Simulation summary

compound & symmetry & theory & remark & result & experimental value \\
\hline
Tm$_{2}$CuO$_{4}$ & Cmce, No. 64 & r2SCAN+U & - & formation energy -3.14 eV/atom & - \\
Sc$_{3}$SeS$_{2}$ & Immm, No. 71 & GGA-PBEsol & - & calculated E$_{g}$ 0.00 eV & - \\
wurtzite-derived BeSiN$_{2}$ & - & r2SCAN+rVV10 & - & theoretical density 3.25 g cm⁻³; energy relative to the most stable decomposition products -150 meV per atom; cohesive energy of the solid 6.03 eV/atom & density 3.24 g/cm³ (298 K, X-ray) \\
CaAg$_{2}$GeS$_{4}$ & P$\bar{4}$2m, No. 111 & AMSET without the carriers' screening of phonons (r2SCAN's bands fitted to HSE06's, with spin-orbit coupling) & - & POP share of the total electron scattering rate at 600 K (pure crystal) 87 %; n-type power factor anisotropy at 600 K (AMSET, best-axis peak over worst-axis value at the same doping) 1.0; peak n-type thermoelectric power factor S²σ at 600 K along the most favorable axis, from AMSET 6.9 μW/(cm K²); AMSET n-type conductivity at 600 K for n = 10¹⁹ cm⁻³ 46 S/cm; μ$_{e}$ (n = 10¹⁹ cm⁻³, 600 K, AMSET) 28 cm²/Vs & - \\
V$_{2}$MoO$_{8}$ & Cmm2, No. 35 & G0W0 from r2SCAN (with r2SCAN's spin-orbit coupling added) & - & calculated lowest direct energy gap at the G0W0 level including spin–orbit interaction 2.63 eV; calculated E$_{g}$,dir − E$_{g}$ (G0W0+SOC) 0.44 eV & - \\
PtSn4 & Ccce & r2SCAN meta-GGA & - & theoretical density 9.29 g cm⁻³; energy relative to the most stable decomposition products 43 meV per atom; cohesive energy of the solid 3.96 eV/atom; total DOS at the Fermi energy 0.29 per eV per atom & - \\
CuMo$_{2}$O$_{7}$ & P2/c, No. 13 & r2SCAN+U & - & minimum optical vibrational frequency 31 cm-1 & - \\
Sr$_{2}$SeS & R$\bar{3}$m, No. 166 & derived from AMSET without the carriers' screening of phonons (r2SCAN's bands fitted to HSE06's, with spin-orbit coupling), and from the phonons' Boltzmann equation (r2SCAN+rVV10) & - & peak p-type ZT at 900 K with the lattice thermal conductivity scaled from 300 K 0.125 & - \\
FeSb$_{3}$O$_{7}$ & C222$_{1}$, No. 20 & r2SCAN meta-GGA & - & formation energy -1.28 eV/atom & - \\
ZrS$_{3}$ & P2$_{1}$/m, No. 11 & r2SCAN+rVV10 & - & theoretical density 3.72 g cm⁻³; energy relative to the most stable decomposition products -92 meV per atom; cohesive energy of the solid 5.24 eV/atom & density 3.82 g/cm³ \\
Ba$_{7}$W$_{4}$O$_{19}$ & C2/m, No. 12 & an optimally tuned hybrid with spin-orbit coupling & - & calculated E$_{g}$ 4.85 eV & - \\
SrVO$_{2}$(PO$_{4}$) & P2$_{1}$/c, No. 14 & r2SCAN meta-GGA & - & formation energy -2.82 eV/atom & - \\
MgTi$_{4}$Co$_{5}$ & R$\bar{3}$m, No. 166 & r2SCAN meta-GGA & - & magnetic moment per atom 0.30 μB/atom & - \\
Ba$_{4}$Nd$_{4}$Zn$_{3}$PtO$_{15}$ & P6$_{3}$mc, No. 186 & HSE06 hybrid DFT & 4f levels left out & calculated E$_{g}$ 4.28 eV & - \\
zincblende CdTe & - & r2SCAN+rVV10 & - & bulk modulus 42 GPa & bulk modulus 42.4 GPa \\
La$_{5}$Hg$_{2}$ & C2/c, No. 15 & r2SCAN meta-GGA & - & bulk modulus 34 GPa & - \\
Zn$_{2}$PBr & I$\bar{4}$2d, No. 122 & strained cells' stresses (r2SCAN) & - & longitudinal modulus used as AMSET input 72 GPa & - \\
RaTa$_{7}$O$_{9}$ & P4/mmm, No. 123 & r2SCAN meta-GGA & - & elastic shear modulus 148 GPa; tensile modulus 366 GPa & - \\
Zn2GeTe4 & I-42m & r2SCAN meta-GGA & - & κ$_{L}$ along a at 300 K (BTE, r2SCAN) 3.92 W/m-K; phonon thermal conductivity along b at 300 K from r²SCAN Boltzmann transport calculations 3.92 W/m-K; c-axis phonon thermal conductivity κ$_{ph}$ at T = 300 K (Boltzmann transport equation, r²SCAN meta-GGA) 5.61 W/m-K; κ-weighted median phonon MFP (r2SCAN, BTE, 300 K) 90.0 nm; lattice contribution to the thermal conductivity at 300 K (directional average, single isotope per element, r2SCAN + BTE) 4.58 W/m-K; four-phonon contribution to the total scattering rate of heat-carrying phonons at 300 K (BTE, r2SCAN) 9.4 % & - \\
Aurivillius-phase BaBi$_{2}$Ta$_{2}$O$_{9}$ & I4/mmm, No. 139 & r2SCAN meta-GGA & - & formation energy -2.56 eV/atom & - \\
CuPt$_{2}$S$_{4}$ & P2/m, No. 10 & HSEsol & - & calculated E$_{g}$ 0.94 eV & - \\
LaTa$_{4}$O$_{12}$ & Im$\bar{3}$m, No. 229 & r2SCAN, with independent particles & - & extinction coefficient k of the film at 248 nm 0.91; index of refraction of the film at 248 nm 2.50 & - \\
TiO$_{2}$-II & Pbcn, No. 60 & r2SCAN meta-GGA & - & formation energy -3.32 eV/atom & TiO2 (phase not stated): formation enthalpy -3.246 eV/atom (298.15 K) \\
cubic antiperovskite Li$_{3}$OBr & - & r2SCAN meta-GGA & - & formation energy -1.85 eV/atom & - \\
α-BaCu$_{2}$Se$_{2}$ & - & r2SCAN meta-GGA & - & bulk modulus 63 GPa & - \\
Ca$_{4}$PdO$_{6}$(11$\bar{2}$0) slab & R$\bar{3}$c, No. 167 & r2SCAN meta-GGA & - & specific surface energy 1.00 J m⁻² & - \\
In$_{4}$S$_{3}$ & Pnnm, No. 58 & AMSET without the carriers' screening of phonons (r2SCAN's bands fitted to HSE06's, with spin-orbit coupling) & - & fraction of hole scattering due to polar phonons in the pure crystal at 600 K 93 %; p-type power factor anisotropy at 600 K (AMSET, best-axis peak over worst-axis value at the same doping) 3.3; peak thermoelectric power factor (PF) for holes along the most favorable axis calculated with AMSET at 600 K 8.3 μW/(cm K²); p-type conductivity at p = 10¹⁹ cm⁻³ and 600 K (AMSET) 31 S/cm; μ$_{h}$ (p = 10¹⁹ cm⁻³, 600 K, AMSET) 19 cm²/Vs & - \\
Mg2TiO4 & C2/m & r2SCAN meta-GGA & - & formation energy -3.04 eV/atom & Mg2TiO4 (Fd-3m): formation enthalpy -2164 kJ/mol (298 K) \\
ZrRhCu & Cmcm & r2SCAN meta-GGA & - & clean-limit coherence length (r2SCAN) 1059 nm; r2SCAN London penetration depth λ$_{L}$ in the clean limit 60 nm; λ⟨ω²⟩ (r2SCAN) 117 meV²; α²F-weighted log-average phonon energy from r2SCAN 14.6 meV; clean-limit depairing current density 2.65 MA/cm² & - \\
Ti$_{2}$SnO$_{6}$(310) slab & Pnnm, No. 58 & r2SCAN meta-GGA & - & specific surface energy 1.08 J m⁻² & - \\
Li$_{4}$Zn(PO$_{4}$)$_{2}$ & P2$_{1}$/c, No. 14 & r2SCAN+U & - & formation energy -2.55 eV/atom & - \\
Y$_{3}$VO$_{6}$ & Ia$\bar{3}$, No. 206 & r2SCAN+U, with HSE06's ε∞ & - & highest Γ-point phonon frequency including LO–TO splitting 640 cm-1 & - \\